* SrGeO$_{3}$ (P$\bar{1}$): r2SCAN meta-GGA calculated bandgap energy 4.05 eV; vs lab value: SrGeO3 (cubic perovskite, Pm-3m): band gap 2.7 eV
* BiMgO3 (R3): r2SCAN+rVV10 modulus of elasticity in shear 60 GPa, Young's modulus (Y) 155 GPa
* CaPt3O6 (Cmmm): HSE06 hybrid DFT ΔH$_{f}$ -1.10 eV per atom
* AgZrSc$_{2}$(110) slab (P4/mmm): r2SCAN meta-GGA surface energy σ 1.28 J/m2
* BaLiP (P6$_{3}$/mmc): HSE06 hybrid DFT ΔH$_{f}$ -1.05 eV per atom
* AlHo$_{3}$C$_{3}$ (Pmma): HSE06 hybrid DFT (remark: 4f levels left out) calculated bandgap energy 0.00 eV
* La3Sc5O12 (Ia-3d), (100) surface: r2SCAN meta-GGA (remark: may be polar) surface energy σ 1.54 J/m2
* UCuF$_{6}$(01$\bar{1}$2) slab (R$\bar{3}$): r2SCAN+rVV10 work function 5.69 eV